Simulation summary

When a two-dimensional structure of BiYO2I2 (space group #99) (1 ML) is calculated with HSE06+D3, the computed direct band gap is 3.320 eV.

Experimentally, bulk LaBS3 (Pna21) has a band gap of 3.18 eV. When a (100)-oriented LaBS3 surface (space group #11) (t_film = 5.0 Å) is calculated with HSE06, the computed direct band gap is 2.784 eV.

We ran HSE06 on a (100)-oriented ordered CuIn0.5Ga0.5SeTe surface (space group #5) (t_film = 5.9 Å) and found that its computed direct band gap is 1.690 eV.

When the (11-20) surface of LaNiSb (space group P63/mmc) (4.4 Å film) is calculated with PBEsol, the computed direct band gap is 0.210 eV.